DFT results

crystal & space group & system & functional & remark & result & experimental value \\
\hline
Nb1 S4 V1 & - & freestanding sheet & WC & - & density of states within about 0.2 eV of the Fermi level 0.580 states/eV per atom; spin polarisation near the Fermi level -28.01 %; largest spin moment on one atom 0.860 μB & - \\
Hf1 Nb1 Si4 Ti2 & Pmmm & ε$_{biax}$ = -1.6% in the (100) plane & PBEsol & - & density of states within about 0.2 eV of the Fermi level 0.570 states/eV per atom; energy relative to the unstrained cell 5.489 meV/atom; mean in-plane stress, positive in tension -3.492 GPa & - \\
Hf3NbO8 & Pmm2 & - & MACE-MPA-0 (machine-learned potential) & without LO-TO splitting & highest zone-center phonon frequency 694 cm-1 & - \\
H1 Li1 O1 & P4/nmm & - & r²SCAN+D4 & - & theoretical band gap 4.9 eV & - \\
Fe2 Ni1 Rh1 & P4/mmm & - & PET-OMat-S (machine-learned potential) & - & formation energy 0.0 eV/atom & - \\
Bi1 Ga3 P1 Sb1 & Imm2 & - & PET-OMat-S (machine-learned potential) & - & volume 28 Å³/atom & - \\
Pb2Ge & Fm-3m & - & LDA & without LO-TO splitting & highest zone-center phonon frequency 112 cm-1 & - \\
ScZn2Se3F & P-6m2 & at 4 GPa & r2SCAN & - & change in volume -3.877 % & - \\
C2 Ga1 In1 Y6 & Fm$\bar{3}$m & using the Y$_{6}$AlGaC$_{2}$ cell parameters & PBEsol & - & bulk modulus 86 GPa & - \\
Co2Pd & P-3m1 & +0.75% uniaxial strain along [0001] & PBE & - & mean transverse strain -0.174 % & - \\
O5 Ru1 W1 & Amm2 & ε$_{biax}$ = +0.75% in the (100) plane & LDA & - & density of states at the Fermi level 0.237 states/eV per atom & - \\
Au1 Ni1 Sn8 & C222 & ε$_{biax}$ = -2% in the (001) plane & LDA & - & lattice constant a 6.210 Å; lattice constant b 11.11 Å; lattice constant c 6.440 Å; density 9.008 g/cm³; mean distance to the nearest neighbour 2.671 Å; shortest distance from Ni to its first shell of neighbours 2.643 Å & - \\
MgGeO$_{3}$ ilmenite & - & - & PET-MAD-S 1.6+D3(BJ) (machine-learned potential) & - & bulk modulus 186 GPa & bulk modulus = 195 GPa (ilmenite) \\
Y2Pd2BiSb & R3m & - & vdW-DF-cx & - & theoretical band gap 0.2 eV & - \\
Mo1 Se6 Te2 W3 & Pm & ε$_{biax}$ = -0.8% in the (001) plane & PBE+D3(BJ) & - & hole mass (harmonic mean over directions) 1.116 m_e; energy relative to the unstrained cell 1.856 meV/atom; mean in-plane stress, positive in tension -1.706 GPa & - \\
InS & P-6m2 & - & PBE+D3(BJ) & - & density 4.658 g/cm³; mean distance to the nearest neighbour 2.533 Å; lattice constant a 3.880 Å; lattice constant c 16.07 Å; mean distance from the S site to its 3 nearest neighbours 2.533 Å & InS (orthorhombic, Pnnm): density = 5.2 g/cm³ (298 K) \\